First-principles data

Compound & Symmetry & Case & Functional & Mean atomic volume [Å^3/atom] & lab value \\
\hline
NbAs (niobium monoarsenide) & Fm$\bar{3}$m, #225 & - & DFT (PBE) & 18.3 & NbAs (I41md): volume = 17.39 Å³/atom (diffraction) \\
Zn$_{5}$SeTe$_{4}$ & R3m, #160 & - & DFT (PBEsol) & 26.8 & - \\
NbRu$_{2}$Al & P4/mmm, #123 & - & DFT (PBE) & 14.8 & NbRu2Al (Fm-3m): volume = 14.43 Å³/atom (diffraction) \\
In$_{3}$P$_{2}$As & P3m1, #156 & -1.5% biaxial strain in the (0001) plane & DFT (LDA) & 25.0 & - \\
Hf$_{2}$Al$_{3}$C$_{4}$ & P6$_{3}$/mmc, #194 & - & SevenNet-l3i5 (machine-learned potential) & 11.9 & - \\
NiBrI & R3m, #160 & +1.5% biaxial strain in the (0001) plane & MACE-MPA-0+D3(BJ) (machine-learned potential) & 26.4 & - \\
W$_{3}$MoS$_{4}$Se$_{4}$ & P3m1, #156 & -3% biaxial strain in the (0001) plane & PET-OMat-S+D3(BJ) (machine-learned potential) & 17.9 & - \\
MgZn$_{3}$S$_{2}$Se$_{2}$ & P3m1, #156 & - & DFT (PBEsol) & 21.6 & - \\
CoSi (cobalt monosilicide) & F$\bar{4}$3m, #216 & - & GFN1-xTB (tight binding) & 17.4 & - \\
SnPtS$_{2}$Se$_{2}$ & P2/m, #10 & - & PBE+D3(BJ) & 21.6 & - \\
Cu$_{3}$Al$_{5}$ & Pm, #6 & -1% uniaxial strain along [100] & MACE-MPA-0 (machine-learned potential) & 14.3 & - \\
Ni$_{2}$PAs & C2/m, #12 & - & MACE-MPA-0 (machine-learned potential) & 13.5 & - \\